Computed values

hafnium tantalum selenide Hf₄TaSe₁₀ (P1̄), Nb incorporated on the Hf sublattice (Nb_{Hf}) (site 1 of 2), site fraction 1/8 | SCAN+rVV10 | density of states within about 0.4 eV of the Fermi energy: 0.316 states/eV per atom
cesium titanium fluoride Cs₂TiF₆ (Fm3̄m), (110)-oriented surface, t_film = 12.7 Å | HISS+SOC | computed bandgap energy: 8.13 eV
Ga₂AlP₂Sb (Cm) | PBEsol | E_f: -0.31 eV per atom
strontium bismuth oxide SrBi₂O₄ (R3̄m), Ge incorporated on the Bi sublattice (Ge_{Bi}), site fraction 1/8 | r2SCAN+rVV10 (remark: doubtful: the moment doesn't fit the electron count, so bands are partly filled on this k-mesh) | total magnetic moment per cell: 0.556 Bohr magnetons | maximum atom-resolved spin moment: 0.061 Bohr magnetons
MgPtIn, (110) film, about 11 Å thick | r2SCAN | work function: 4.05 eV
cesium telluride Cs₂Te₃ (Cmc2₁), (110)-oriented surface, t_film = 13.7 Å | HSE06@PBE | computed bandgap energy: 1.46 eV
Ti₄SnC₂Se (P6̄m2) | PET-OMat-S (machine-learned potential) | E_f: -0.92 eV per atom
In7Sn3 (P63mc), Mg substituting for In (6-fold site), 1 in 28 | r2SCAN | density of states within about 0.4 eV of the Fermi energy: 0.448 states/eV per atom
BaSr2CaSe4 (P2/m), neutral Ca-on-Ba antisite, 32-atom cell | r2SCAN50 | computed max. energy gap near EF: 5.409 eV | computed HOMO-LUMO gap: 5.409 eV
FePt6Cu (Fm-3m), neutral Fe-on-Cu antisite, 32-atom cell, from the pure elements | SevenNet-l3i5 (machine-learned potential) (remark: not the ground state) | defect formation enthalpy ΔHf: 0.06 eV
lanthanum platinum iodide LaPtI (P3̄m1), two-dimensional (2D) nanosheet, 2 ML | vdW-DF-cx | electron affinity: 3.83 eV
Ca2La3Sn3 (P63/mcm), neutral Ca vacancy, 32-atom cell | HISS | density of states within about 0.4 eV of the Fermi energy: 0.324 states/eV per atom
Cd₈S₅SeTe₂ (Pmm2), Cu incorporated on the Cd sublattice (Cu_{Cd}) (site 1 of 6), site fraction 1/16 | r2SCAN | lattice constant a: 4.252 Å | b-axis length: 8.472 Å | length of lattice vector c: 12.18 Å | average distance from the dopant site to its 4 nearest neighbors: 2.466 Å | lattice volume change on a per-atom basis: -2.223 %
Ca₂O₂Cl₃ (C2/m), (010)-oriented surface, t_film = 8.0 Å | MACE-MPA-0 (machine-learned potential) | surface energy: 0.25 J m-2
ordered In₀.₂₅Ga₀.₇₅N (R3m), neutral vacant Ga site (Va_{Ga}) (site 1 of 3), periodic cell with 32 atoms | HSE06 | computed max. energy gap near EF: 1.145 eV | computed HOMO-LUMO gap: 1.145 eV | maximum atom-resolved spin moment: 0.595 Bohr magnetons; vs experimental value: In0.25Ga0.75N (alloy, P63mc): band gap = 2.55 eV (film, 105 nm, 295 K, optical transmission)
scandium zinc rhodium oxide ScZnRhO₄ (Imma), Ru incorporated on the Rh sublattice (Ru_{Rh}), site fraction 1/4 | r2SCAN | lattice constant a: 6.084 Å | b-axis length: 6.164 Å | length of lattice vector c: 8.473 Å | average distance from the dopant site to its 6 nearest neighbors: 2.086 Å | lattice volume change on a per-atom basis: 0.206 %
CsPb2Cl5 (Immm), neutral Cs vacancy, 32-atom cell, from the pure elements | MS2 (remark: doubtful: it includes the strain energy of another functional's geometry) | defect formation enthalpy ΔHf: 5.08 eV
LaW8C9 (R3m), close pair | PET-MAD-S 1.6 (machine-learned potential) | defect pairing energy (negative when pairing is favourable): -1.502 eV
magnesium aluminum tin arsenide MgAl₂SnAs₄ (I4̄2m) | HSE06 | density ρ: 4.121 g/cm3 | average nearest-neighbour interatomic distance: 2.505 Å | lattice constant a: 5.848 Å | length of lattice vector c: 11.70 Å | mean bond length at the Al site for 4-fold coordination: 2.475 Å
ordered Sn₀.₂₅Si₀.₂₅Ge₀.₅ (C222), neutral vacant Sn site (Va_{Sn}) (site 2 of 2), periodic cell with 24 atoms | AM05 | computed HOMO-LUMO gap: 0.000 eV
ordered Mg₀.₅Zn₀.₅La (Fm3̄m), neutral vacant Mg site (Va_{Mg}), periodic cell with 32 atoms | PBEsol | density of states within about 0.4 eV of the Fermi energy: 1.014 states/eV per atom
ordered Cs₀.₂Rb₀.₈Br (Immm), (001)-oriented surface, t_film = 12.2 Å | HSE06 | average nearest-neighbour interatomic distance: 3.407 Å | height difference between the highest and lowest nuclei in the film: 9.821 Å | closest atom–atom distance: 3.350 Å
VRh₆Ga intermetallic (P4/mmm), neutral vacant Rh site (Va_{Rh}) (next to 2 Ga, 8 Rh and 2 V), periodic cell with 32 atoms | PBEsol | density of states within about 0.4 eV of the Fermi energy: 0.949 states/eV per atom
SrMo17C18 (R3m) | LAK | density of states within about 0.4 eV of the Fermi energy: 0.364 states/eV per atom